formula  symmetry  functional  result  measured
Ra2PuN3  Cmcm, no. 63  r2SCAN shifted to the HSE06 gap  static index of refraction (electronic only) 2.95; electronic dielectric constant 8.69; real part of the complex refractive index at 589 nm 2.62; static electronic birefringence 0.040; birefringence at 589 nm 0.656; threshold energy for direct absorption of 1 per micrometer 1.16 eV  -
Zn2PdCl6  C2/c, no. 15  r2SCAN+rVV10  mean Zn Bader volume 11.7 Å3; mean Pd Bader volume 20.3 Å3; mean Cl Bader volume 27.9 Å3  -
AgBS2  I-42d, no. 122  r2SCAN  B_0 99 GPa  -
silver chromium diselenide  R3m, no. 160  r2SCAN  G 25.8 GPa; Young's modulus E 69.0 GPa; Poisson's ratio ν 0.34; ρ 6.23 g/cm3; modulus of hydrostatic compression 69.4 GPa; universal anisotropy factor A_U 0.78  bulk modulus = 57.8 GPa (roughly, at room temperature, from ultrasonic speeds of sound)
Ti3FeB7  Cmcm, no. 63  r2SCAN  imaginary part of the dielectric constant due to interband transitions at 0.5 eV 72; imaginary part of the dielectric constant due to interband transitions at 0.75 eV 38; imaginary part of the dielectric constant due to interband transitions at 1 eV 25; imaginary part of the dielectric constant due to interband transitions at 1.25 eV 24; imaginary part of the dielectric constant due to interband transitions at 1.5 eV 26; imaginary part of the dielectric constant due to interband transitions at 2 eV 21  -
Mn2Cm3Sb3O14  R-3m, no. 166  r2SCAN+U  in-plane (ab) electron effective mass 0.35 mₑ; electron effective mass m_e* along the c direction 0.38 mₑ  -
Na14Mn2O9  P-3, no. 147  HSE06  calculated E_g (direct) 1.97 eV  -
SrPdGeSi2  I4mm, no. 107  r2SCAN  Re ε_r at 633 nm wavelength 1.6; Im(ε) at 633 nm 12  -